With optB88-vdW, we obtain for NbNi3 [Pmmn] a volume of 12.3 Å³/atom. Experiment gives it a volume of 12.44 Å³/atom (diffraction).
With PBEsol, we obtain for Na3AlF6 [P21/c] a volume of 11.8 Å³/atom. In the lab, it shows a volume of 11.72 Å³/atom (diffraction).
With revPBE+D3, we obtain for B20 MnSi [P213] a volume of 11.0 Å³/atom. Experimentally, it has a volume of 11.82 Å³/atom (diffraction).
Calculations on UAl3 [Pm-3m] with LDA yield a volume of 18.3 Å³/atom. As measured, UAl3 (Pm-3m) has a volume of 19.23 Å³/atom (diffraction).
Calculations on tungsten tetrachloride oxide (WOCl$_{4}$) [I4, tetragonal] with BLYP yield a volume of 73.3 Å³/atom. In experiments on WOCl4 (I4), the volume is 23.94 Å³/atom (diffraction).
With LAK, we obtain for α-calcium tetraborate a volume of 9.9 Å³/atom.
With BLYP, we obtain for sodium lutetium sulfide (NaLuS$_{2}$) [R$\bar{3}$m, rhombohedral] a volume of 23.0 Å³/atom. Measurements on it find a volume of 21.49 Å³/atom (293 K, diffraction).
Calculations on half-Heusler NiTiSb with HSE06 yield a volume of 17.4 Å³/atom. Experiment gives it a volume of 16.87 Å³/atom (diffraction).
With r2SCAN, we obtain for Ni3B [Pnma] a volume of 9.1 Å³/atom. In experiments on Ni3B (Pnma), the volume is 9.48 Å³/atom (293 K, diffraction).
With PBEsol, we obtain for Bi4Ge3O12 [I-43d] a volume of 15.2 Å³/atom. Experiment gives it a volume of 15.34 Å³/atom (diffraction).
Calculations on V$_{2}$CAs MAX phase with optB86b-vdW yield a volume of 11.7 Å³/atom.
Calculations on Mn3Ta2O8 [I41/a] with revPBE yield a volume of 12.7 Å³/atom. Experimentally, it has a volume of 11.81 Å³/atom (100 K, diffraction).
Calculations on wurtzite silver monoiodide with revPBE yield a volume of 38.4 Å³/atom. As measured, AgI (P63mc) has a volume of 34.03 Å³/atom (diffraction).
Calculations on tetragonal LaOCl [P4/nmm] with LAK yield a volume of 20.2 Å³/atom. In the lab, LaOCl (P4/nmm) shows a volume of 19.47 Å³/atom (293 K, diffraction).
With vdW-DF2, we obtain for In$_{2}$Zn$_{3}$S$_{6}$ [P3m1, trigonal] a volume of 24.0 Å³/atom. Experimentally, In2Zn3S6 (P3m1) has a volume of 22.29 Å³/atom (diffraction).
With revPBE, we obtain for awaruite (Ni$_{3}$Fe) a volume of 11.4 Å³/atom. When Ni3Fe (Pm-3m) is measured, the volume is 11.14 Å³/atom (diffraction).
With r2SCAN-L, we obtain for PdK$_{2}$Se$_{10}$ [Pbam, orthorhombic] a volume of 30.1 Å³/atom.
Calculations on C15 LaRu2 [Fd-3m] with PBE yield a volume of 19.1 Å³/atom. When it is measured, the volume is 19.05 Å³/atom (diffraction).
Calculations on PGO (Pb$_{5}$Ge$_{3}$O$_{11}$) [P3, trigonal] with PBE yield a volume of 18.2 Å³/atom. In the lab, it shows a volume of 16.95 Å³/atom (298 K, diffraction).
With r2SCAN0, we obtain for delta3-molybdenum mononitride a volume of 9.9 Å³/atom. As measured, it has a volume of 10.01 Å³/atom (diffraction).
Calculations on half-Heusler NiMnSb with r2SCANh yield a volume of 17.1 Å³/atom. Experimentally, NiMnSb (F-43m) has a volume of 17.16 Å³/atom (diffraction).
With r2SCAN, we obtain for Gd$_{5}$Si$_{3}$ [P6$_{3}$/mcm, hexagonal] a volume of 25.6 Å³/atom. Measurements on it find a volume of 25.19 Å³/atom (diffraction).
With AM05, we obtain for helvite (Mn$_{4}$Be$_{3}$Si$_{3}$O$_{12}$S) a volume of 12.2 Å³/atom. Experiment gives Mn4Be3Si3O12S (P-43n) a volume of 12.14 Å³/atom (diffraction).
Calculations on gamma-Ge3N4 [Fd-3m] with PBE+D3 yield a volume of 10.1 Å³/atom.
With LDA, we obtain for Hg$_{3}$Tl$_{2}$Te$_{4}$ [C2/c, monoclinic] a volume of 29.7 Å³/atom. In experiments on it, the volume is 31.42 Å³/atom (293 K, diffraction).
Calculations on IrGe [Pnma, orthorhombic] with PBE yield a volume of 16.1 Å³/atom. When it is measured, the volume is 15.37 Å³/atom (diffraction).
Calculations on orthorhombic diantimony triselenide [Pnma, orthorhombic] with vdW-DF3-opt2 yield a volume of 27.3 Å³/atom. Experiment gives it a volume of 27.09 Å³/atom (diffraction).
With PBEsol, we obtain for Rb$_{3}$Sb$_{2}$Br$_{9}$ [P$\bar{3}$m1, trigonal] a volume of 35.7 Å³/atom. As measured, it has a volume of 37.89 Å³/atom (diffraction).
Calculations on lithium azide (LiN$_{3}$) [C2/m, monoclinic] (on the r2SCAN structure) with AFQMC (remark: in a supercell of 12 atoms, carried to the infinite crystal by the RPA) yield a volume of 10.6 Å³/atom.
Calculations on Ti$_{2}$GeC MAX phase [P6$_{3}$/mmc, hexagonal] with optB88-vdW yield a volume of 13.4 Å³/atom.
With rev-vdW-DF2, we obtain for orthorhombic SrPbO3 [Pnma] a volume of 15.1 Å³/atom. As measured, it has a volume of 14.54 Å³/atom (diffraction).
With PET-OMat (a learned potential that was trained on PBE), at its own relaxed structure and not DFT's, we obtain for B2 ScPt [Pm-3m] a volume of 18.1 Å³/atom. When it is measured, the volume is 17.45 Å³/atom (diffraction).